First-principles data

Bi$_2$Th (space group P4/nmm, tetragonal), under 2 GPa by PET-OMat-S (machine-learned potential) => volume 31.6 Å³ per atom [measured: Bi2Th (P4/nmm) at ambient pressure: volume = 31.27 Å³/atom (diffraction)]
Ca4P2O (space group I4/mmm), +1.5% biaxial strain in the (110) plane by LDA => volume 20.9 Å³ per atom
Ba$_2$O$_6$SnTi (space group Fm$\bar{3}$m, cubic), biaxial ε$_∥$ = +2%, (001) plane by rigid-ion Morse (force field) => energy relative to the unstrained cell 7.577 meV/atom, mean in-plane stress, positive in tension 4.382 GPa
ordered W$_{0.75}$Mo$_{0.25}$S$_2$ (space group P$\bar{6}$m2, hexagonal) by LDA => computed smallest direct gap 1.493 eV [measured: W0.75Mo0.25S2 (alloy, P63/mmc): optical gap = 1.9 eV (1 layer, reflectance contrast at room temperature)]